DFT (PBE) predicts that WZr3Si4 (Pm, no. 6) has a theoretical VBM–CBM gap of 0.00 eV.
rev-vdW-DF2 gives tetradymite-type Sb2SeTe2 (R-3m) (+1.6% biaxial strain in the (0001) plane) a total energy per atom referenced to zero strain of 3.545 meV per atom and an average in-plane normal stress (+ tensile, − compressive) of 1.089 GPa.
DFT-LDA predicts that zinc-blende GaSb (F-43m) (+2% uniaxial strain along [111]) (remark: without LO-TO splitting) has an ω_max(Γ) of 227 1/cm. As measured, unstrained GaSb (zinc blende, F-43m) has a highest zone-centre phonon of 225.6 cm⁻¹ (Raman scattering).
DFT (r2SCAN) predicts that SnGeSi2O8 (P3) (+1.6% biaxial strain in the (0001) plane) has a unit cell dimension a of 5.276 Å, a lattice parameter c of 9.107 Å, a volumetric mass density of 2.841 g/cc, an average nearest-neighbor distance of 1.649 Å, a smallest first-neighbour distance of germanium of 1.719 Å and a largest Ge–ligand distance in the first coordination shell of 1.734 Å.